Simulation summary

[vdW-DF2] Ti6TaIn5 (Cmmm), (010) facet, 19.7 Å slab: calculated band-gap energy = 0.0 eV
[r²SCAN] ordered Cd0.6Zn0.4S (Imm2), (100) facet, 5.9 Å slab: electron affinity (EA) = 3.8 eV
[AM05] Sr3Ca2Al5Sn (P-6m2) (remark: doubtful: it includes the strain energy of another functional's geometry): formation energy = -0.4 eV/atom
[HSEsol] MnZnGa2 (P4/mmm), Mg substituting for Mn, 1 in 8: density of states N(E) averaged over approximately EF ± 0.4 eV = 0.218 states/eV per atom, spin polarization P close to the Fermi level = 6.14 %, total spin moment ms of the cell = 4.142 μ_B, largest local magnetic moment (spin contribution) = 4.073 μ_B
[r²SCAN] CaLaZnIn, (110)-oriented film, t ≈ 8 Å, outermost Ca atoms replaced with Eu: magnetic moment per atom = 1.2 Bohr magnetons per atom
[TASK] SiC (R3m), two-dimensional (2D) nanosheet, 1L (remark: doubtful): electron band mass = 0.69 m_0
[r²SCAN] NiBiTe (Pmn21), cobalt at the nickel position, sublattice concentration 1/8: substitutional energy = 0.4 eV
[SevenNet-0 (machine-learned potential)] 2H-WSe2, hafnium at the tungsten position, sublattice concentration 1/8 (remark: doubtful: it includes the strain energy of another functional's geometry): substitutional energy = -1.2 eV
[EV93] SrSnS2 (P21/m), (010) surface, 4.1 Å film: ionization potential (IP) = 4.1 eV
[r²SCAN] Zr3TaTe8 (R-3m), neutral zirconium-site vacancy, cell size N_atoms = 24: density of states N(E) averaged over approximately EF ± 0.4 eV = 0.463 states/eV per atom
[GAM] ordered Cd0.5Hg0.5Te (P21/c): electron band mass = 0.22 m_0
[r²SCAN] Ag3Cl5 (C2/m): volume = 24 Å³ per atom
[LDA] ScZrZn2 (Cmcm), (010) facet, 9.3 Å slab: work function Φ = 4.1 eV
[r²SCAN] Ca6MoO8 (Fm-3m), neutral molybdenum interstitial, 30-site supercell, all Δμ = 0 relative to the elemental phases: ΔEf = 2.9 eV
[r²SCAN] L12 Pd3Sn (Pm-3m), rhodium at the tin position, sublattice concentration 1/8 (remark: doubtful): total spin moment ms of the cell = 0.475 μ_B, largest local magnetic moment (spin contribution) = 0.305 μ_B
[HSE06] Ta7Ir6 (R-3m), (10-11) surface, 13.4 Å film: density of states N(E) averaged over approximately EF ± 0.2 eV = 0.709 states/eV per atom
[rVV10] Sn2BiTaO6 (R3), Ga substituting for Sn (site 2 of 2), 1 in 8: total spin moment ms of the cell = 1 μ_B, largest local magnetic moment (spin contribution) = 0.167 μ_B
[LDA] ordered Sb2S0.5Te2.5, bismuth at the tellurium position (site 3 of 3) in a sheet, sublattice concentration 1/10: work function Φ = 5.0 eV
[PBEsol] Y3PtAl3Si2 (P-62m), (10-10) surface, 11.8 Å film: work function Φ = 3.0 eV
[PBEsol] TaW3Nb (Fmm2): B0 = 269 GPa
[HSE06] TiCu7Al5 (C2), neutral copper-site vacancy (site 3 of 3), cell size N_atoms = 26: density of states N(E) averaged over approximately EF ± 0.4 eV = 0.288 states/eV per atom
[PET-MAD-S 1.6 (machine-learned potential)] ordered Cs0.25Rb0.75Hg (P1): formation energy = -0.2 eV/atom
[r²SCAN] Hf2Ta3Nb3C8 (C2/m), N substituting for C (next to 1 Hf, 2 Nb and 3 Ta), 6.25% N: lattice constant a = 11.03 angstrom, lattice constant b = 6.373 angstrom, c lattice constant = 6.381 angstrom, mean dopant–neighbour distance over the 6 closest atoms = 2.293 angstrom, change in cell volume per atom = -0.185 %
[N12] Ag3Cu, (110)-oriented film, ~8 Å thick ({100} of the parent cubic lattice), outermost Ag replaced by Zn (remark: doubtful): work function Φ = 3.9 eV
[OFR2] NbIr2Rh (P4/mmm), Zr substituting for Nb, 1 in 8 (remark: doubtful: it includes the strain energy of another functional's geometry): substitutional energy = -0.7 eV
[r²SCAN] β-YbBO3, neutral ytterbium-site vacancy, cell size N_atoms = 40: average outward relaxation of the first-neighbor shell around the defect = 0.137 angstrom, maximum host-atom displacement Δr_max = 0.145 angstrom
[DD-r2SCANH] Sc2Ni2O7 (Fd-3m): calculated largest gap near EF = 1.716 eV, calculated E_LUMO − E_HOMO = 1.716 eV
[PBEsol+DMFT] Hf3Co (Pm-3n): calculated band-gap energy = 0.0 eV
[r²SCAN] Sc2GeTe (R3m), (11-20) facet, 4.0 Å slab: electron affinity (EA) = 3.9 eV
[rev-vdW-DF2] PtSe2 (R-3m), sheet, 2 layers: calculated band-gap energy = 0.7 eV [experiment: PtSe2 (layered 1T, P-3m1): band gap = 0.6 eV (few layers, 2 layers, scanning tunneling spectroscopy)]
[r²SCAN] Ni2HfSi (Pmma), (001) surface, 12.1 Å film: average nearest-neighbor distance = 2.405 angstrom, film thickness measured between the outermost atomic centers = 10.26 angstrom, smallest interatomic separation = 2.294 angstrom
[PBEsol] Rh5Ni (P4/mmm): lowest q = 0 optical phonon frequency ν_opt (minus sign if imaginary) = 101.1 cm-1